Calculated properties

With GGA-PBE, we obtain for the MgAg2Al(110) surface (Fm-3m, cubic) (9.2 Å thick layer) a WF of 4.31 eV.
With HSE06@PBE, we obtain for the SiO2(100) surface (I41/amd, tetragonal) (7.0 Å thick layer) a theoretical direct band gap of 6.659 eV. As measured, bulk SiO2 (P42/mnm) has an optical gap of 8.75 eV (single crystal, 290 K, optical absorption threshold).